First-principles data

| formula | space group | system | measured | theory | remark | result |
|---|---|---|---|---|---|---|
| Ba3(BO3)(PO4) | No. 186 | - | - | DFT-r2SCAN | - | maximum Pockels coefficient r_max 0.81 pm/V; maximum electro-optic figure of merit n³r 4.25 pm/V; largest n³r divided by the dielectric constant along the field 0.44 pm/V |
| laurionite-type barium hydroxychloride | - | - | - | DFT-r2SCAN | - | static ε_r 12.1 |
| Be4Te3Se | No. 115 | - | - | DFT-r2SCAN | - | Be phonon band center 444 cm-1; Te phonon band center 124 cm-1; Se phonon band center 154 cm-1 |
| La2MgNiO6 | No. 12 | - | - | r2SCAN+U | - | optical dielectric constant 6.00; lattice contribution to the permittivity ε_latt 16.8; n 2.45; double refraction 0.031; sub-bandgap reflectance 0.177; electronic polarizability 17.0 Å³ per formula unit |
| TaNiB2 | No. 62 | - | - | HSE06+SOC | - | equilibrium electron-hole pair density of the undoped crystal at 300 K 2.8e+21 cm^-3; equilibrium electron-hole pair density of the undoped crystal at 600 K 2.9e+21 cm^-3; equilibrium electron-hole pair density of the undoped crystal at 900 K 3e+21 cm^-3 |
| Ca6GaN5 | No. 193 | at 300 K | - | DFT-r2SCAN | - | frequency ω at which the normalized cumulative κ_L reaches 50% 80 cm-1; frequency ω at which the normalized cumulative κ_L reaches 90% 218 cm-1 |
| LaAs2P3 | P21/m | - | - | r2SCAN+SOC | The undoped crystal's own electrons and holes change the coefficient by 10 μV/K or more up to 10²⁰ per cm³ at 300 K, up to 10²⁰ at 600 K and up to 10²⁰ at 900 K, and the second set's often at heavier doping and lower temperature too. Those values, of which some even have their sign reversed, hang on the overlap, and on giving electrons and holes the same relaxation time. r2SCAN can close a real gap. HSE06 gives these bands a gap of 0.09 eV | intrinsic thermopower along the third most conductive direction at 300 K -46 uV/K; intrinsic thermopower along the third most conductive direction at 600 K -75 uV/K; intrinsic thermopower along the third most conductive direction at 900 K -92 uV/K |
| Ga2AlCrS6 | No. 15 | - | - | DFT-r2SCAN | - | constant-volume specific heat (Cv, 298 K) 0.531 kJ/(kg K) |
| Cu2CdSiTeS3 | No. 8 | mobile holes (h⁺) | - | HSE06+SOC | - | Seebeck coefficient S at T = 300 K and doping concentration 1e+18 cm⁻³ 589 uV/K; Seebeck coefficient S at T = 300 K and doping concentration 1e+19 cm⁻³ 392 uV/K; Seebeck coefficient S at T = 300 K and doping concentration 1e+20 cm⁻³ 203 uV/K; Seebeck coefficient S at T = 300 K and doping concentration 1e+21 cm⁻³ 65 uV/K |
| CuCdF4 | No. 140 | - | volume = 12.21 Å³/atom (293 K, diffraction) | DFT-r2SCAN | - | volume 12.2 Å3/atom |
| FeAsO4 | P-1 | at 300 K | - | r2SCAN+U | - | κ_ph 9.0 W/m·K; phonon thermal conductivity of the isotopically pure crystal 9.0 W/m·K; κ_lat (grain size 100 nm) 5.7 W/m·K; lattice thermal diffusivity 4.1 mm²/s; ρc_v 2.17 MJ/(m³ K); heat-capacity-weighted relative anharmonic linewidth (% of phonon frequency) 1.7 |
| rutile tin dioxide | - | - | - | DFT-r2SCAN | - | percentage lattice strain Δa/a at 1% volume dilatation 0.41; percentage lattice strain Δc/c at 1% volume dilatation 0.18 |
| Ba3Hf2MoO9 | C2/m | - | - | r2SCAN+U | - | Ba root mean square displacement (1D RMSD) at 298 K 0.078 Å; Hf root mean square displacement (1D RMSD) at 298 K 0.052 Å; Mo root mean square displacement (1D RMSD) at 298 K 0.051 Å; O root mean square displacement (1D RMSD) at 298 K 0.086 Å |
| cobalt orthosilicate | No. 227 | - | Co2SiO4 (Pnma): volume = 10.51 Å³/atom (55 K, diffraction) | r2SCAN+U | - | volume 9.7 Å3/atom |
| SrSnTa2O7 | No. 119 | mobile holes (h⁺) | - | HSE06+SOC | - | Seebeck coefficient S at T = 600 K and doping concentration 1e+18 cm⁻³ 600 uV/K; Seebeck coefficient S at T = 600 K and doping concentration 1e+19 cm⁻³ 401 uV/K; Seebeck coefficient S at T = 600 K and doping concentration 1e+20 cm⁻³ 204 uV/K; Seebeck coefficient S at T = 600 K and doping concentration 1e+21 cm⁻³ 40 uV/K |
| HgCd2Te3 | No. 9 | mobile electrons | - | r2SCAN+SOC | The undoped crystal's own electrons and holes change the coefficient by 10 μV/K or more up to 10¹⁸ per cm³ at 900 K, and the second set's often at heavier doping and lower temperature too. Those values hang on the gap, and on giving electrons and holes the same relaxation time. r2SCAN usually makes a gap too narrow. HSE06 gives these bands a gap of 0.72 eV | Seebeck coefficient S at T = 600 K and doping concentration 1e+18 cm⁻³ -216 uV/K; Seebeck coefficient S at T = 600 K and doping concentration 1e+19 cm⁻³ -88 uV/K |
| W3MoSe8 | No. 187 | mobile electrons | - | r2SCAN+SOC | The undoped crystal's own electrons and holes change the coefficient by 10 μV/K or more up to 10¹⁸ per cm³ at 900 K, and the second set's often at heavier doping and lower temperature too. Those values hang on the gap, and on giving electrons and holes the same relaxation time. r2SCAN usually makes a gap too narrow. HSE06 gives these bands a gap of 1.31 eV | Seebeck coefficient S at T = 900 K and doping concentration 1e+18 cm⁻³ -519 uV/K; Seebeck coefficient S at T = 900 K and doping concentration 1e+19 cm⁻³ -523 uV/K; Seebeck coefficient S at T = 900 K and doping concentration 1e+20 cm⁻³ -330 uV/K; Seebeck coefficient S at T = 900 K and doping concentration 1e+21 cm⁻³ -148 uV/K |
| Ag6SiO4(SeO4) | No. 141 | at 300 K | - | DFT-r2SCAN | - | frequency ω at which the normalized cumulative κ_L reaches 50% 37 cm-1; frequency ω at which the normalized cumulative κ_L reaches 90% 261 cm-1 |
| double perovskite Ca2CoWO6 | - | at 300 K | - | r2SCAN+U | - | cubic force at classical thermal amplitudes (% of harmonic) 16; percent 4-phonon contribution to τ⁻¹ of heat-carrying phonons 7; percent of lattice heat conduction due to interband phonon tunneling 11 |
| Sr3SmRhO6 | No. 167 | at 300 K | - | DFT-r2SCAN | - | cubic force at classical thermal amplitudes (% of harmonic) 15; percent 4-phonon contribution to τ⁻¹ of heat-carrying phonons 5; percent of lattice heat conduction due to interband phonon tunneling 9 |
| sulvanite Cu3NbTe4 | - | at 600 K | - | r2SCAN+rVV10 | - | median phonon mean free path for heat conduction 41 nm; median speed of heat-carrying phonons 1.7 km/s; median lifetime of the phonons responsible for heat conduction 24 ps |
| tetragonal Rb2TeI6 | P4/mnc | - | - | r2SCAN and r2SCAN+rVV10 | has imaginary modes | static ε_r 10.2 |
| HgC12N6H8Br2 | No. 2 | mobile holes (h⁺) | - | r2SCAN+SOC | The undoped crystal's own electrons and holes change the coefficient by 10 μV/K or more up to 10¹⁸ per cm³ at 900 K, and the second set's often at heavier doping and lower temperature too. Those values hang on the gap, and on giving electrons and holes the same relaxation time. r2SCAN usually makes a gap too narrow. HSE06 gives these bands a gap of 2.51 eV | largest ratio of power factor to scattering time at 300 K 11 ×10¹⁰ W/(m K² s); largest ratio of power factor to scattering time at 600 K 17 ×10¹⁰ W/(m K² s); largest ratio of power factor to scattering time at 900 K 18 ×10¹⁰ W/(m K² s) |
| Sr2Bi2O2Se3 | No. 12 | - | - | DFT-HSE06 | - | optical dielectric constant 8.24; n 2.87; double refraction 1.091; sub-bandgap reflectance 0.234; electronic polarizability 37.7 Å³ per formula unit |